- Ti2O3 (R3m): PBEsol density 4.449 g/cm3, mean nearest-neighbour distance 1.967 angstrom, unit-cell edge length a 3.229 angstrom, unit cell dimension c 17.83 angstrom, mean first-shell distance ⟨R⟩ for the Ti site 2.018 angstrom; vs observed: Ti2O3 (trigonal, R-3c): density = 4.6 g/cm³
- H$_3$Cu$_2$O$_3$Cl (R-3m): r2SCAN E$_f$ -0.87 eV per atom; vs observed: Cu4Cl2(OH)6 (atacamite, Pnma): formation enthalpy = -396.2 kcal/mol
- InBP$_2$ (P3m1): PET-MAD-S 1.6 (machine-learned potential) (remark: without LO-TO splitting) highest optical phonon frequency at Γ 708 cm^-1
- TaAlC$_2$ (P3m1): PET-OMat-S (machine-learned potential) (remark: without LO-TO splitting) highest optical phonon frequency at Γ 763 cm^-1
- Al2CS (P3m1): PBE0 calculated lowest direct bandgap 3.962 eV
- Ge$_2$SSe (Pmmn): PBE volume per atom 22.6 Å³ per atom
- TiGe2 (Immm): r2SCAN+D3(BJ) volume per atom 15.7 Å³ per atom; vs observed: TiGe2 (Fddd): volume = 15.97 Å³/atom (diffraction)
- Bi$_2$Cu$_3$Ag$_3$ (Pmm2): LDA mean density of states in a window of roughly ±0.2 eV centred on E$_F$ 0.392 states/eV per atom
- TiZr$_3$Se$_8$ (Pmm2): r2SCAN volume per atom 27.6 Å³ per atom
- Pt$_3$GdSi (P4/nmm): PBE+U magnetic moment per atom 0.00 μ_B/atom
- HfCs$_2$S$_3$ (P2$_1$/m), -2.25% [001] uniaxial strain: SevenNet-l3i5 (machine-learned potential) strain energy 1.647 meV per atom, uniaxial stress σ (positive in tension) -0.750 GPa
- B20 MnSi: rSCAN mean density of states in a window of roughly ±0.2 eV centred on E$_F$ 0.281 states/eV per atom, spin polarization near the Fermi level -51.44 %, maximum spin magnetic moment on a single atom 2.265 μB; vs observed: ordered moment = 0.4 μB (cubic B20, for Mn, 0 K)